DFT results

crystal	space group	case	theory	result	experiment
BaSnF4 (barium tetrafluorostannate)	-	sheet	PBEsol	lattice constant a 4.331 Å; height between the outermost atoms 8.258 Å	-
ordered ZrS1.5Se0.5	P3m1	P replacing S (PS) (site 2 of 3), substitution level 1/12	PBE+D3(BJ)	lattice constant a 3.623 Å; lattice constant c 11.90 Å; mean distance from the doped site to its 3 nearest neighbours 2.500 Å; change in volume per atom 1.280 %	-
MgZnO2	P3m1	under -1.5% of biaxial strain in the (0001) plane	PBEsol	lattice constant a 3.218 Å; lattice constant c 5.214 Å	-
YHf2Zr	P-6m2	-	PBEsol	lattice constant a 3.242 Å; lattice constant c 10.34 Å; density 9.481 g/cm³; mean distance to the nearest neighbour 3.129 Å; mean distance from Y to its 12 nearest neighbours 3.266 Å	-
wurtzite Si0.5Ge0.5	P6_3mc	Bi replacing Ge (BiGe), substitution level 1/18	r2SCAN	lattice constant a 3.937 Å; lattice constant c 6.471 Å; mean distance from the doped site to its 4 nearest neighbours 2.650 Å; change in volume per atom 2.112 %	-
rock salt indium nitride	Fm-3m	O replacing N (ON), substitution level 1/16	PBEsol	lattice constant a 4.658 Å; mean distance from the doped site to its 6 nearest neighbours 2.371 Å; change in volume per atom 1.158 %	-
Ti2NbTa2C5	R3m	P substituting for C (site 3 of 5), 20% P	r2SCAN	lattice constant a 3.169 Å; lattice constant c 40.65 Å; mean distance from the doped site to its 6 nearest neighbours 2.604 Å; change in volume per atom 9.127 %	-
ordered SnS1.5Te0.5	Ima2	Cl replacing S (ClS) (site 1 of 2), substitution level 1/12	r2SCAN	lattice constant a 7.925 Å; lattice constant b 10.70 Å; lattice constant c 7.499 Å; mean distance from the doped site to its 3 nearest neighbours 2.855 Å; change in volume per atom 1.011 %	-
Fe4CoNi3	Cmmm	Pt replacing Ni (PtNi) (site 3 of 3), 8.33% Pt doping	PBEsol	lattice constant a 5.001 Å; lattice constant b 6.995 Å; lattice constant c 5.005 Å; mean distance from the doped site to its 12 nearest neighbours 2.547 Å; change in volume per atom 1.729 %	-
A-type lutetium oxide	-	-	r2SCAN	lattice constant a 3.566 Å; lattice constant c 5.757 Å; density 10.42 g/cm³; mean distance to the nearest neighbour 2.218 Å; mean distance from Lu to its 7 nearest neighbours 2.321 Å	Lu2O3 (cubic, Ia-3): density 9.41 g/cm³ (298 K)
HfPt2SSe5	Cm	-	PBE+D3(BJ)	lattice constant a 18.47 Å; lattice constant b 3.703 Å; lattice constant c 5.633 Å; density 8.588 g/cm³; mean distance to the nearest neighbour 2.515 Å; β of the conventional cell 91.76 °	-
BaSrZr2O6	I-42m	Ta substituting for Zr, 1 in 8	r2SCAN	lattice constant a 5.840 Å; lattice constant c 8.377 Å; mean distance from the doped site to its 6 nearest neighbours 2.017 Å; change in volume per atom -0.708 %	-
Ba2CuO2Cl	R-3m	Pd substituting for Cu, 1 in 4	PBEsol	lattice constant a 4.250 Å; lattice constant c 28.01 Å; mean distance from the doped site to its 2 nearest neighbours 1.932 Å; change in volume per atom 0.448 %	-
ordered ZnSe0.5Te0.25S0.25	I-42m	-	r2SCAN	lattice constant a 5.710 Å; lattice constant c 11.39 Å	-
ferroelectric lithium niobate	-	-	PBE	lattice constant a 5.186 Å; lattice constant c 14.00 Å; density 4.517 g/cm³; mean distance to the nearest neighbour 1.924 Å; mean distance from Nb to its 3 nearest neighbours 1.885 Å	a = 5.147, c = 13.856 Å (hexagonal axes), density 4.7 g/cm³ (single crystal, Li-deficient)
MgCu2-type ScAl2	-	-	PBEsol	lattice constant a 7.527 Å; density 3.082 g/cm³; mean distance to the nearest neighbour 2.814 Å; mean distance from Al to its 6 nearest neighbours 2.661 Å	a = 7.58 Å (powder XRD), density 3.017 g/cm³ (X-ray density)